First-principles data

MoReS$_3$Se (P3m1)
functional: DFT (LDA)
DOS within ~0.2 eV of E$_F$: 0.402 states/eV per atom

As$_4$Br$_4$P$_2$Pb$_3$ (P3m1), at the lattice parameters of Pb$_3$P$_2$As$_4$I$_4$
functional: DFT (LDA)
remark: doubtful
DOS within ~0.4 eV of E$_F$: 0.476 states/eV per atom

beta-AlGaO$_3$ (C2/m), [010] axis strained uniaxially by -3%
functional: DFT-PBE
m$_h$* (harmonic average over directions): 3.711 m_0
ΔE vs. the undeformed cell: 9.052 meV atom⁻¹
stress along the uniaxial loading direction (positive for tension): -9.379 GPa

ordered Sn$_{0.1}$Si$_{0.4}$Ge$_{0.5}$ (R3m), +2% biaxial (11-20) strain at constant perpendicular cell length
functional: MACE-MPA-0 (machine-learned potential)
ΔE vs. the undeformed cell: 9.563 meV atom⁻¹
half-trace of the in-plane stress tensor (compression negative): 3.142 GPa

CsCl-type RuSi (Pm-3m)
functional: DFT (LDA)
density ρ: 8.856 g/cc
average nearest-neighbor distance ⟨d$_{NN}$⟩: 2.506 Å
a: 2.893 Å
minimum nearest-neighbour distance for Ru: 2.506 Å
measured: density = 8.5 g/cm³ (β, B2), a = 2.9 Å (α, CsCl type)

CuPt-ordered In$_{0.5}$Ga$_{0.5}$Sb (R3m)
functional: PBEsol+D3
ΔE relative to the P-4m2 configuration: 6.429 meV atom⁻¹

aluminum tantalate (P2/c)
functional: DFT-PBEsol
formation energy: -3.0 eV per atom

WS2 (P63/mmc), +1.6% biaxial strain in the (0001) plane
functional: DFT-PBE
computed energy band gap: 0.9 eV
measured: unstrained WS2 (P63/mmc): band gap = 1.49 eV (scanning tunnelling spectroscopy)

zinc silicon nitride (R3m)
functional: PBE+D3(BJ)
m$_h$* (harmonic average over directions): 0.647 m_0

ordered TaW$_{1.5}$Mo$_{0.5}$ (Cmm2)
functional: DFT-PBEsol
a: 3.174 Å
b-axis lattice constant: 4.543 Å
c-axis lattice parameter: 13.49 Å
density ρ: 17.23 g/cc
average nearest-neighbor distance ⟨d$_{NN}$⟩: 2.723 Å

ordered WS$_{0.5}$Se$_{1.5}$ (P3m1)
functional: PBE+D3(BJ)
cell volume per atom: 19 Å^3/atom

ordered Mg$_{0.5}$Zn$_{0.5}$S$_{0.75}$Se$_{0.25}$ (P3m1)
functional: DFT (r2SCAN)
cell volume per atom: 22 Å^3/atom

Pb2ZrSnO6 (Amm2)
functional: DFT-PBE
computed direct gap E$_g$,dir: 2.261 eV

ordered In$_{0.5}$Ga$_{0.25}$Al$_{0.25}$N (P3m1)
functional: DFT (r2SCAN)
formation energy: -0.5 eV per atom

hafnium germanate (P-4m2), at the lattice parameters of HfZrO$_4$
functional: DFT-PBE
computed energy band gap: 0.2 eV

Ga$_2$NP (R3m)
functional: DFT-PBEsol
formation energy: -0.2 eV per atom

NiPdPt$_2$Si$_4$ (Pm), external pressure of 20 GPa
functional: DFT-PBE
first-shell Pt bond distance (max.): 2.788 Å
relative volume variation: -9.048 %

palladium(II) selenide (P4$_2$/m)
functional: SevenNet-l3i5 (machine-learned potential)
cell volume per atom: 21 Å^3/atom
measured: PdSe (P42/mbc): volume = 19.50 Å³/atom (153 K, diffraction)

C$_2$SiTi (R3m)
functional: DFT-PBEsol
remark: doubtful
CBM effective mass: 0.75 m_0

ordered Ga$_{0.5}$Al$_{0.5}$As (P3m1)
functional: DFT-PBE
computed direct gap E$_g$,dir: 0.598 eV

CoGe$_2$Ni (Pmc2$_1$), [010] axis strained uniaxially by +1%
functional: MACE-MPA-0 (machine-learned potential)
cell volume per atom: 14 Å^3/atom

GaAl3B2P6 (Cm), -3% biaxial strain in the (100) plane
functional: DFT-PBE
first-shell P bond distance (max.): 2.384 Å
lattice strain perpendicular to the (100) planes: 1.895 %

beta-Sn3N4 (P63/m)
functional: PBE0@PBE
computed energy band gap: 1.9 eV
measured: Sn3N4 (Fd-3m): band gap = 1.6 eV (powder, soft X-ray absorption and emission spectroscopy)

Al$_4$Ni$_3$Pt (P4/mmm)
functional: DFT-PBEsol
cell volume per atom: 12 Å^3/atom